Computed values

- Ca2AgY (P4mm): r2SCAN e-ph resistivity at 300 K (I ∥ ab) 48.14 μΩ cm, phonon-limited resistivity along the c axis at 300 K 28.94 μΩ cm, electron-phonon mass enhancement parameter λ 0.350, mean free path le of conduction electrons at 300 K 5.380 nm
- SrAgPdGe2 (I-4m2): r2SCAN e-ph resistivity at 300 K (I ∥ ab) 26.35 μΩ cm, phonon-limited resistivity along the c axis at 300 K 12.94 μΩ cm, electron-phonon mass enhancement parameter λ 0.485, mean free path le of conduction electrons at 300 K 7.037 nm
- Zr4AuAlN2 (P-6m2): r2SCAN e-ph resistivity at 300 K (I ∥ ab) 28.89 μΩ cm, phonon-limited resistivity along the c axis at 300 K 95.36 μΩ cm, electron-phonon mass enhancement parameter λ 0.453, mean free path le of conduction electrons at 300 K 5.769 nm
- ThCr2Si2-type ScCo2Si2: PBEsol e-ph resistivity at 300 K (I ∥ ab) 22.70 μΩ cm, phonon-limited resistivity along the c axis at 300 K 10.60 μΩ cm, electron-phonon mass enhancement parameter λ 0.230, mean free path le of conduction electrons at 300 K 9.090 nm
- Pd2Cu3In (P-62m), on the lattice of Au2Cu3In: PBEsol e-ph resistivity at 300 K (I ∥ ab) 8.802 μΩ cm, phonon-limited resistivity along the c axis at 300 K 8.801 μΩ cm, electron-phonon mass enhancement parameter λ 0.298, mean free path le of conduction electrons at 300 K 13.18 nm
- CaNi2Al (R-3m): r2SCAN e-ph resistivity at 300 K (I ∥ ab) 8.667 μΩ cm, phonon-limited resistivity along the c axis at 300 K 50.00 μΩ cm, electron-phonon mass enhancement parameter λ 0.308, mean free path le of conduction electrons at 300 K 8.988 nm
- Pt5Ag3 (R-3m), on the lattice of Pt5Pd3: r2SCAN e-ph resistivity at 300 K (I ∥ ab) 6.117 μΩ cm, phonon-limited resistivity along the c axis at 300 K 7.930 μΩ cm, electron-phonon mass enhancement parameter λ 0.229, mean free path le of conduction electrons at 300 K 13.60 nm
- Y2LiSb4 (P-4m2): r2SCAN e-ph resistivity at 300 K (I ∥ ab) 17.76 μΩ cm, phonon-limited resistivity along the c axis at 300 K 110.6 μΩ cm, electron-phonon mass enhancement parameter λ 0.462, mean free path le of conduction electrons at 300 K 7.550 nm
- NbZn2Mg (P4/mmm), on the lattice of NbZn2Al: r2SCAN e-ph resistivity at 300 K (I ∥ ab) 12.84 μΩ cm, phonon-limited resistivity along the c axis at 300 K 13.74 μΩ cm, electron-phonon mass enhancement parameter λ 0.188, mean free path le of conduction electrons at 300 K 13.41 nm
- CuAl5 (P-3m1): r2SCAN e-ph resistivity at 300 K (I ∥ ab) 5.234 μΩ cm, phonon-limited resistivity along the c axis at 300 K 8.124 μΩ cm, electron-phonon mass enhancement parameter λ 0.492, mean free path le of conduction electrons at 300 K 13.09 nm
- Y2ZnAl (P4/mmm): r2SCAN e-ph resistivity at 300 K (I ∥ ab) 32.63 μΩ cm, phonon-limited resistivity along the c axis at 300 K 36.24 μΩ cm, mean free path le of conduction electrons at 300 K 6.479 nm
- Pd (R-3m): PBEsol e-ph resistivity at 300 K (I ∥ ab) 12.35 μΩ cm, phonon-limited resistivity along the c axis at 300 K 20.86 μΩ cm, electron-phonon mass enhancement parameter λ 0.405, mean free path le of conduction electrons at 300 K 4.807 nm; vs expt.: Pd (Fm-3m): resistivity 10.7 μΩ cm (99.9% purity); Pd (fcc, Fm-3m): resistivity 10.8 μΩ cm (273 K)
- MoRh2Al (P4/mmm): r2SCAN (remark: doubtful) e-ph resistivity at 300 K (I ∥ ab) 10.84 μΩ cm, phonon-limited resistivity along the c axis at 300 K 7.415 μΩ cm, electron-phonon mass enhancement parameter λ 0.311, mean free path le of conduction electrons at 300 K 21.36 nm
- ordered BaZn0.5Cd0.5 (P4/mmm): r2SCAN e-ph resistivity at 300 K (I ∥ ab) 28.77 μΩ cm, phonon-limited resistivity along the c axis at 300 K 27.62 μΩ cm, electron-phonon mass enhancement parameter λ 0.516, mean free path le of conduction electrons at 300 K 5.629 nm
- Ti4ZnSiC2 (P-6m2): r2SCAN e-ph resistivity at 300 K (I ∥ ab) 19.36 μΩ cm, phonon-limited resistivity along the c axis at 300 K 137.7 μΩ cm, electron-phonon mass enhancement parameter λ 0.322, mean free path le of conduction electrons at 300 K 7.161 nm
- AuAg5 (P-62m): PBEsol e-ph resistivity at 300 K (I ∥ ab) 2.649 μΩ cm, phonon-limited resistivity along the c axis at 300 K 2.589 μΩ cm, electron-phonon mass enhancement parameter λ 0.157, mean free path le of conduction electrons at 300 K 36.92 nm
- Mo2AuC (P63/mmc), on the lattice of Nb2AuC: PBEsol e-ph resistivity at 300 K (I ∥ ab) 43.18 μΩ cm, phonon-limited resistivity along the c axis at 300 K 48.32 μΩ cm, electron-phonon mass enhancement parameter λ 0.776, mean free path le of conduction electrons at 300 K 2.808 nm
- ZrAuAl2 (P4/mmm), on the lattice of ZrAuGa2: r2SCAN e-ph resistivity at 300 K (I ∥ ab) 17.00 μΩ cm, phonon-limited resistivity along the c axis at 300 K 14.20 μΩ cm, electron-phonon mass enhancement parameter λ 0.360, mean free path le of conduction electrons at 300 K 9.245 nm
- In2NiCu (P4/mmm), on the lattice of Mg2NiCu: PBEsol e-ph resistivity at 300 K (I ∥ ab) 6.758 μΩ cm, phonon-limited resistivity along the c axis at 300 K 6.861 μΩ cm, electron-phonon mass enhancement parameter λ 0.272, mean free path le of conduction electrons at 300 K 19.36 nm
- TaTiSi (P-62m), on the lattice of ZrTiSi: r2SCAN (remark: doubtful) e-ph resistivity at 300 K (I ∥ ab) 152.4 μΩ cm, phonon-limited resistivity along the c axis at 300 K 215.8 μΩ cm, electron-phonon mass enhancement parameter λ 0.509, mean free path le of conduction electrons at 300 K 1.878 nm
- ScHfN2 (P4/mmm): r2SCAN e-ph resistivity at 300 K (I ∥ ab) 10.23 μΩ cm, phonon-limited resistivity along the c axis at 300 K 9.687 μΩ cm, electron-phonon mass enhancement parameter λ 0.411, mean free path le of conduction electrons at 300 K 11.05 nm
- rutile OsO2: PBEsol e-ph resistivity at 300 K (I ∥ ab) 27.96 μΩ cm, phonon-limited resistivity along the c axis at 300 K 32.97 μΩ cm, electron-phonon mass enhancement parameter λ 0.489, mean free path le of conduction electrons at 300 K 6.703 nm; vs expt.: resistivity 15 μΩ cm (295 K), resistivity 60 μΩ cm (single crystal, 300 K, approximate value)
- ordered PtCd0.5Zn0.5 (P4/mmm): r2SCAN e-ph resistivity at 300 K (I ∥ ab) 3.916 μΩ cm, phonon-limited resistivity along the c axis at 300 K 2.734 μΩ cm, electron-phonon mass enhancement parameter λ 0.149, mean free path le of conduction electrons at 300 K 35.99 nm
- Ba2SrNa (P4mm): PBEsol (remark: doubtful) e-ph resistivity at 300 K (I ∥ ab) 66.30 μΩ cm, phonon-limited resistivity along the c axis at 300 K 133.8 μΩ cm, electron-phonon mass enhancement parameter λ 0.347, mean free path le of conduction electrons at 300 K 5.329 nm